Computed values

Crystal & Symmetry & Case & Theory & Remark & Result & experimental value \\
\hline
stannite Cu2CdSnSe4 & I-42m & P substituting for Cu, 25% P & rev-vdW-DF2 & doubtful & calculated width of the largest electronic gap close to E_F 0.213 eV & undoped Cu2CdSnSe4 (I-42m): band gap = 0.96 eV \\
hexagonal IrCo₆Pt & P-6m2 & neutral Co monovacancy (site 1 of 2), supercell size: 24 atoms & PBEsol & - & DOS near E_F (about ±0.4 eV) 1.181 states/eV per atom; DOS spin polarization near E_F -21.19 %; total spin moment m_s of the cell 30.82 μB; largest on-site spin moment 1.771 μB & - \\
tetragonal HfNbIn & I4mm & - & PBEsol & doubtful: the cell is unstable against strain in DFT & c11 120.4 GPa; c12 187.9 GPa; c13 100.6 GPa; c33 173.1 GPa; c44 89.72 GPa & - \\
tetragonal MgIn₂Se₄ & I-42m & - & HSE06 & - & calculated direct band gap 1.993 eV & - \\